Within DFT (PBEsol), AlBN2 [P-4m2, #115] (ε_biax = +1.5% in the (001) plane) is found to have a lattice strain Δd/d0 of the (001) planes of -1.028 %. When ScBO3 (R-3c) is measured, the volume is 9.93 Å³/atom (diffraction). Within DFT (PBEsol), calcite-type ScBO3 [R-3c] is found to have a V/N of 10.0 A^3/atom. When MgAgAs (F-43m) is measured, the volume is 20.25 Å³/atom (diffraction). half-Heusler MgAgAs was studied in DFT (PBEsol), where its V/N equals 19.8 A^3/atom. Experiment gives SrCl2 (Fm-3m) a volume of 28.30 Å³/atom (diffraction). Within DFT (PBEsol), fluorite-type SrCl2 is found to have a V/N of 27.4 A^3/atom. BeZnS2 (beryllium zinc sulfide) [P3m1, #156] was studied in PET-MAD-S 1.6 (machine-learned potential), where its isotropic shear modulus μ (Hill approximation) equals 45.33 GPa, its Young's modulus (Voigt–Reuss–Hill average) equals 115.1 GPa, its elastic stiffness c11 equals 142.6 GPa, its elastic stiffness c12 equals 57.00 GPa, its elastic stiffness c13 equals 40.95 GPa and its elastic stiffness c33 equals 190.6 GPa. When La (Fm-3m) is measured, the volume is 37.30 Å³/atom (diffraction). fcc La was studied in DFT (PBEsol), where its V/N equals 34.1 A^3/atom. Experimentally, unstrained Ca3NSb (Pm-3m) has a volume of 22.87 Å³/atom (diffraction). Within PET-OMAD-S (machine-learned potential), antiperovskite Ca3NSb (ε_[001] = -0.8%, uniaxial) is found to have a V/N of 22.0 A^3/atom. alpha-Ti [P6_3/mmc, #194] was studied in revPBE, where its electronic DOS in a window of about ±0.2 eV centered on the Fermi energy equals 1.033 states/eV per atom and its average Fermi velocity equals 2.824 10⁵ m/s. HgAl2C2 (mercury aluminum carbide) [P-3m1, #164] was studied in DFT (r2SCAN), where its volumetric mass density equals 7.014 g/cc, its average distance from each atom to its closest neighbor equals 2.164 Å, its cell parameter a equals 3.430 Å, its length of lattice vector c equals 6.473 Å and its ⟨dNN⟩ (Hg site, 12-fold coordination) equals 2.918 Å. In experiments on RbBi2 (Fd-3m), the band gap is 0 eV (a metal, no gap). Laves phase RbBi2 was studied in optB88-vdW, where its theoretical energy band gap equals 0.00 eV. zinc-blende CdS [F-43m] (+2% biaxial strain in the (111) plane, other dimensions held) was studied in MACE-MPA-0 (machine-learned potential), where its strain energy per atom equals 7.440 meV per atom and its direction-averaged in-plane stress σip (positive for tension) equals 2.171 GPa. Ta2Si [I4/mcm] was studied in DFT (PBEsol) (remark: without LO-TO splitting), where its highest Γ-point phonon frequency equals 438 1/cm. ordered Mg0.5Zn0.5Se [R-3m, #166] (ε_biax = +1% in the (0001) plane) was studied in SevenNet-l3i5 (machine-learned potential), where its strain energy per atom equals 1.629 meV per atom and its direction-averaged in-plane stress σip (positive for tension) equals 1.272 GPa. In the lab, BP (F-43m) shows a smallest direct gap of 4.25 eV (film, photo- and electroreflectance). zinc-blende BP [F-43m, #216] (P = 4 GPa) was studied in GW (G0W0 from PBE), where its theoretical lowest direct bandgap equals 4.311 eV. Within PW91, BGaP2 [R3m] is found to have a V/N of 16.4 A^3/atom. Within DFT (PBEsol), ordered Mg0.5Zn0.5O [R-3m, #166] (remark: without LO-TO splitting) is found to have a highest Γ-point phonon frequency of 535 1/cm.